With MACE-MPA-0 (machine-learned potential), we obtain for Ca2ScTaO6 (I4/m) a lowest optical phonon frequency at Γ (imaginary shown as negative) of -152.8 cm^-1.

With PET-MAD-S 1.6 (machine-learned potential), we obtain for KF3 (R-3m) a lowest optical phonon frequency at Γ (imaginary shown as negative) of 132.0 cm^-1.

With PBEsol, we obtain for YPt6B2 (P6/mmm) (on the lattice of CaPt6B2) a near-Fermi-level density of states (DOS, window half-width ≈ 0.2 eV) of 0.290 states/eV per atom.

Calculations on ZnAg2GeS4 (Pc) with DD-PBE0 yield a theoretical E_gap of 2.29 eV. Experiment gives ZnAg2GeS4 (phase not stated) a band gap of 2.5 eV (powder).

Calculations on Mg2CaNP (P4/mmm) with PBEsol (remark: doubtful: the gap is so narrow that the bands may be inverted) yield a harmonic mean of the directional hole effective masses of 0.113 m_0.

Calculations on MoTaHf2C4 (I4/mmm) with PET-OMat-S (machine-learned potential) yield a Hill shear modulus of 191.5 GPa, an isotropic Young's modulus in the Voigt–Reuss–Hill (VRH) scheme of 465.9 GPa, a C11 of 571.2 GPa, a C12 of 132.9 GPa, a C13 of 119.8 GPa and a C33 of 575.7 GPa.

With DD-RSH-CAM, we obtain for α-lithium nitridoborate (under 5 GPa) a theoretical smallest direct gap of 6.294 eV.

With LDA, we obtain for BSe (boron monoselenide) (P-3m1) a V/N of 16.0 Å³/atom.

Calculations on HfSrF6 (Fm-3m) with r²SCAN (remark: without LO-TO splitting) yield a highest Γ-point phonon frequency of 629 cm^-1.

Calculations on La2Ni2SiP (P-6m2) with r²SCAN yield an electron-phonon resistivity at 300 K of 43.2 uOhm cm.

With r²SCAN+SOC, we obtain for Zn2MgBeTe4 (P-42m) a ΔEf of -0.62 eV/atom.

With PBEsol, we obtain for Zn3BeSe4 (Pm) (under biaxial strain of +1.6% in the (010) plane) a strain energy per atom of 4.294 meV atom⁻¹ and a mean in-plane stress (negative in compression) of 2.040 GPa.

Calculations on W3TiS6Te2 (P3m1) with PBEsol (remark: doubtful: it includes the strain energy of another functional's geometry) yield a ΔEf of -0.71 eV/atom.

With r²SCAN, we obtain for ZnSe (zinc(II) selenide) (P3m1) (with the lattice vectors of ZnS) (remark: without LO-TO splitting) a highest Γ-point phonon frequency of 294 cm^-1. Experimentally, unstrained ZnSe (zincblende, F-43m) has a highest zone-centre phonon of 207 cm⁻¹ (Raman scattering).

With PBEsol, we obtain for Ti4NiGaC2 (P-6m2) a C33 of 271.5 GPa, a C44 of 85.24 GPa, a ν_VRH of 0.265, a speed of sound (longitudinal, polycrystalline) of 7.158 km s⁻¹, a S-wave velocity of the polycrystalline material of 4.045 km s⁻¹ and an elastic Debye temperature θD of 575.4 K.

With HLE17, we obtain for Ga4Sr2BaO9 (R32) (with the lattice vectors of BaSr2In4O9) a theoretical E_gap of 1.30 eV.

Calculations on Co2NiIn2 (R3m) with r²SCAN yield a lowest optical phonon frequency at Γ (imaginary shown as negative) of 105.5 cm^-1.

Calculations on ZnNbSc2 (P4/mmm) with r²SCAN yield a near-Fermi-level density of states (DOS, window half-width ≈ 0.2 eV) of 0.772 states/eV per atom and an average vF of 3.314 10⁵ m/s.

Calculations on Pb7SnSi4 (P1) with r²SCAN yield a ΔEf of 0.22 eV/atom.

Calculations on Hf2O (P-3m1) with PET-OMAD-S (machine-learned potential) yield a bulk elastic modulus of 166 GPa.

With PET-OMat-S (machine-learned potential), we obtain for Ag3Cs3P2 (R-3m) a bulk elastic modulus of 18 GPa.

With HSE06, we obtain for Al3PSb2 (P3m1) a theoretical E_gap of 1.00 eV.

With r²SCAN, we obtain for 3R-copper(I) aluminate (under biaxial strain of -3% in the (11-20) plane) a unit-cell parameter c of 16.46 angstrom, a density of 5.360 g/cm^3, a ⟨dNN⟩ of 1.822 angstrom, a d_min(Cu–first shell) of 1.813 angstrom, a d_max from Cu to its first coordination shell of 1.813 angstrom and a perpendicular strain ε⊥ along the (11-20) normal of 1.875 %. Measurements on unstrained CuAlO2 (R-3m) find a = 2.863, c = 16.979 Å (diffraction). Measurements on unstrained CuAlO2 (rhombohedral, R-3m) find a density of 5.104 g/cm³ (X-ray).

Calculations on PdNbTa2 (P4/mmm) with r²SCAN+SOC yield a V/N of 17.1 Å³/atom.